Calculated properties

[GGA-PBEsol] trigonal AlVC2 (space group P3m1), +2% uniaxial strain along [0001]: lattice constant a = 3.332 Å, lattice constant c = 13.18 Å, density = 4.008 g/cm³, mean distance to the nearest neighbour = 1.961 Å, shortest distance from C to its first shell of neighbours = 1.905 Å, longest distance from C to its first shell of neighbours = 2.211 Å
[GGA-PBEsol] tetragonal Fe4Co3Ni (space group P4/mmm): density of states within about 0.2 eV of the Fermi level = 0.983 states/eV per atom, spin polarisation near the Fermi level = -69.50 %, largest spin moment on one atom = 2.735 μB
[PBE+D3(BJ)] tetragonal ordered FeS0.25Te0.75 (space group I4mm), at 12 GPa: change in volume = -13.39 %
[PET-OMat-S (machine-learned potential)] orthorhombic Ag3Cu2NiSn2 (space group Amm2): volume = 17 Å³ per atom
[GGA-PBEsol] tetragonal Cs2SnBrI5 (space group I4mm), +1.2% biaxial strain in the (001) plane: strain normal to the (001) plane = -1.267 %
[MACE-MPA-0 (machine-learned potential)] ZnSiO3 (space group C2/m): lowest optical phonon at the zone centre (negative if imaginary) = 100.8 cm⁻¹
[HSE06@PBE] monoclinic Zn3SSeTe (space group Cm): theoretical smallest direct gap = 1.870 eV
[r²SCAN] monoclinic InAgO (space group C2/m): formation energy = -0.4 eV per atom
[r²SCAN] AgTaO3 (space group R-3c): highest zone-centre vibration of the computed cell = 926.7 cm⁻¹
[WC] monoclinic TaMnPb2Si2 (space group C2/m): net magnetic moment = 0.6 μB per atom
[PBE+U] Rb2NiSi2O6 (space group C2221): lattice constant a = 6.631 Å, lattice constant b = 9.958 Å, lattice constant c = 10.54 Å
[GGA-PBE] AgCl (space group F-43m): volume = 28 Å³ per atom [experiment: AgCl (Fm-3m): volume 21.33 Å³/atom (diffraction)]